| Crystal | Space group | Case | Functional | Remark | Bulk modulus K [GPa] | observed |
|---|---|---|---|---|---|---|
| WS3 | Pm-3m | - | LDA | - | 110 | - |
| TiSi₂C₃ | P3m1 | - | PBEsol | - | 198 | - |
| scandium orthoarsenate | I4̄ | - | r2SCAN | - | 9 | - |
| Bi₂SSeTe | R3m | - | PET-OMAD-S+D3(BJ) (machine-learned potential) | - | 47 | - |
| BaMg₂Bi₂ | P3̄m1 | - | MACE-MPA-0 (machine-learned potential) | - | 34 | - |
| Ta₂NbW₂C₅ | C2/m | - | PET-OMAD-S (machine-learned potential) | - | 314 | - |
| Ge₂O₃ | Cmcm | - | rev-vdW-DF2 | - | 62 | - |
| Hf₂ZrNbO₈ | Amm2 | - | SevenNet-l3i5 (machine-learned potential) | - | 167 | - |
| HfZrNbN3 | P3m1 | - | PET-MAD-S 1.6 (machine-learned potential) | - | 222 | - |
| Sr2ZrPbO6 | Fm-3m | - | MACE-MPA-0 (machine-learned potential) | - | 138 | - |
| Hg2SSe | P-4m2 | - | PBEsol | - | 55 | - |
| HgMg₃S₂Se₂ | P3m1 | - | r2SCAN | - | 54 | - |
| Li3NbS4 | P-43m | on the lattice of Li3CrS4 | PBEsol | - | 15 | - |
| B3N2P | Cm | - | MACE-MPA-0+D3(BJ) (machine-learned potential) | doubtful: it relaxed to a cell whose proportions differ from the given one's by over 8% | 231 | - |
| MoCd3 | Pm-3m | - | r2SCAN | - | 116 | - |
| VZr₇N₈ | P3̄m1 | - | SevenNet-0 (machine-learned potential) | - | 233 | - |
| Heusler LiIrGa₂ | - | - | LDA | - | 144 | - |
| MoSeTe | Pmn2₁ | - | PET-MAD-S 1.6 (machine-learned potential) | - | 95 | - |
| YAgMg | P6̄2m | at the lattice parameters of YAgGe | r2SCAN | - | 90 | - |
| Zr₂N₂O | I4/mmm | - | PBEsol | - | 157 | - |
| Hf₅ZrN₆ | P2/m | - | PET-MAD-S 1.6 (machine-learned potential) | - | 225 | - |
| InAlN₂ | P4/mmm | - | r2SCAN | - | 221 | - |
| CoAl₂ | I4/mmm | - | PBE | - | 142 | - |
| WC-type niobium(III) nitride | - | - | PET-OMAD-S (machine-learned potential) | - | 296 | NbN (hexagonal epsilon-NbN, P63/mmc): bulk modulus = 373.3 GPa (ceramic, 300 K, ultrasonic interferometry) |